{"compound": "CuMn4Hf5", "space_group": "P4/mmm", "method": "LDA", "remark": "without LO-TO splitting", "top zone-centre optical mode [cm⁻¹]": 228}
{"compound": "CaNaAs", "space_group": "F-43m", "method": "PBEsol+D3", "volume [Å^3/atom]": 27}
{"compound": "γ-MnSe", "method": "CHGNet 0.3.0 (machine-learned potential)", "remark": "not the ground state", "volume [Å^3/atom]": 26, "observed": "volume = 24.70 Å³/atom (diffraction)"}
{"compound": "ZrPbO3", "space_group": "Amm2", "method": "r²SCAN", "volume [Å^3/atom]": 15, "observed": "volume = 14.36 Å³/atom (diffraction)"}
{"compound": "AlCo2Ge", "space_group": "Fm-3m", "method": "WC", "volume [Å^3/atom]": 12}
{"compound": "ZnCu2AgSc4", "space_group": "R-3m", "method": "HSE06", "theoretical E_g [eV]": 0.0}
{"compound": "Mg4BC", "space_group": "P3m1", "method": "PBEsol+D3", "D(E) averaged from about 0.4 eV below to about 0.4 eV above E_F [states/eV per atom]": 0.287}
{"compound": "B2 HfNi", "method": "LDA", "formation energy per atom [eV atom⁻¹]": -0.4, "observed": "HfNi (Cmcm): formation enthalpy = -96.7 kJ/mol, or -0.501 eV per atom (by direct synthesis calorimetry)"}
{"compound": "ZnYPS", "space_group": "R-3m", "method": "rev-vdW-DF2", "volume [Å^3/atom]": 22}
{"compound": "Ti5Zr2C3N4", "space_group": "R3m", "method": "PBEsol", "theoretical E_g [eV]": 0.0}
{"compound": "ScCo2Ga4", "space_group": "R-3m", "method": "r²SCAN", "bulk modulus B_0 [GPa]": 130}
{"compound": "Zr3Sr2O8", "space_group": "C2/m", "method": "PBEsol", "harmonic mean of the directional hole effective masses [m₀]": 2.192}
{"compound": "C6H4F4Br2N2", "space_group": "P-1", "method": "LDA", "volume [Å^3/atom]": 12}
{"compound": "NbTi3N", "space_group": "Pm-3m", "system": "at the lattice parameters of Hf3NbN", "method": "r²SCAN", "bulk modulus B_0 [GPa]": 79}
{"compound": "CrMo6Ta", "space_group": "C2/m", "system": "atomic ordering with C2/m symmetry", "method": "HSE12s", "theoretical E_g [eV]": 0.0}
{"compound": "ZrSc8N6", "space_group": "R-3", "system": "at a pressure of 3 GPa", "method": "r²SCAN+SOC", "D(E) averaged from about 0.4 eV below to about 0.4 eV above E_F [states/eV per atom]": 0.352}
{"compound": "Ba3ScAlO6", "space_group": "Cmmm", "method": "PBEsol", "harmonic mean of the directional hole effective masses [m₀]": 1.290, "total-energy difference E − E(ordered Cmcm) [meV per atom]": 2.118}
{"compound": "Al5Sc3", "space_group": "Cmmm", "method": "PBEsol", "remark": "without LO-TO splitting", "top zone-centre optical mode [cm⁻¹]": 320}
{"compound": "PbV", "space_group": "P213", "method": "HSE06", "remark": "without LO-TO splitting", "top zone-centre optical mode [cm⁻¹]": 263}
{"compound": "Ni5Ir", "space_group": "P-62m", "system": "at a pressure of 16 GPa", "method": "AM05", "net magnetic moment μ [μB per atom]": 0.6}
{"compound": "PbZnCdO4", "space_group": "P2/m", "method": "r²SCAN", "formation energy per atom [eV atom⁻¹]": -1.2}
{"compound": "Sn2HfS6", "system": "2D sheet, under an in-plane biaxial strain of +4.8%", "method": "SCAN", "VBM depth below vacuum [eV]": 7.1}
{"compound": "Li2CsI3", "space_group": "P-4m2", "method": "HSE06+BSE", "refractive index at 589 nm including excitonic effects": 2.045}
{"compound": "C6At6", "space_group": "P21/c", "method": "r²SCAN+D3(BJ)", "avg. 1NN shell distance (At site) [Å]": 2.247}